{"formula": "hexagonal NbAl5", "sg": "P6322, No. 182", "case": "+0.8% uniaxial strain along [0001]", "xc": "PET-MAD-S 1.6 (machine-learned potential)", "min. optical phonon freq. at Γ (imag. as negative) [1/cm]": 121.6}
{"formula": "alpha-MoTe2", "case": "-1% biaxial strain in the (0001) plane", "xc": "rev-vdW-DF2", "remark": "without LO-TO splitting", "maximum zone-center phonon frequency (no LO-TO splitting) [1/cm]": 286, "expt.": "unstrained MoTe2 (P63/mmc): highest zone-centre phonon = 290 cm⁻¹ (micro-Raman)"}
{"formula": "C15 ZrZn2", "sg": "Fd-3m", "xc": "PBEsol", "remark": "without LO-TO splitting", "maximum zone-center phonon frequency (no LO-TO splitting) [1/cm]": 326}
{"formula": "rhombohedral ordered HgS0.5Te0.5", "sg": "R3m, No. 160", "xc": "PBEsol", "density of electronic states g(E) within roughly 0.2 eV on either side of the Fermi level [states/eV per atom]": 0.080}
{"formula": "orthorhombic HfZrTi2NbN5", "sg": "Imm2, No. 44", "case": "-1% uniaxial strain along [010]", "xc": "PBEsol", "density of electronic states g(E) within roughly 0.2 eV on either side of the Fermi level [states/eV per atom]": 0.403, "ΔE vs. the undeformed cell [meV/atom]": 2.140, "uniaxial stress (tension positive) [GPa]": -6.226}
{"formula": "monoclinic Li4Nb3Mn3Te2O16", "sg": "Cm, No. 8", "xc": "r²SCAN", "remark": "not the ground state", "maximum local spin moment [μ_B]": 4.101}
{"formula": "PbSnNSb", "sg": "P3m1", "xc": "LAK", "density of electronic states g(E) within roughly 0.2 eV on either side of the Fermi level [states/eV per atom]": 0.284, "mean Fermi velocity ⟨vF⟩ [10⁵ m/s]": 11.16}
{"formula": "orthorhombic Ca2YInSe5", "sg": "Cmc21, No. 36", "xc": "LDA", "remark": "doubtful: it includes the strain energy of another functional's geometry", "ΔHf [eV atom⁻¹]": -1.64}
{"formula": "monoclinic ordered PtGe0.25Si0.75", "sg": "Pm, No. 6", "xc": "PBEsol", "atomic volume [Å3/atom]": 15.3}
{"formula": "orthorhombic MnFePtPd", "sg": "Cmmm, No. 65", "xc": "r²SCAN", "magnetic moment [Bohr magnetons per atom]": 1.94}
{"formula": "monoclinic MnZnSb2O7", "sg": "C2, No. 5", "case": "-0.8% uniaxial strain along [010]", "xc": "r²SCAN", "maximum local spin moment [μ_B]": 4.537, "ΔE vs. the undeformed cell [meV/atom]": 0.181, "uniaxial stress (tension positive) [GPa]": -0.212}
{"formula": "rhombohedral ordered Sc0.5In0.5N", "sg": "R-3m, No. 166", "case": "-1% biaxial strain in the (0001) plane", "xc": "PBE", "calculated band gap [eV]": 1.77}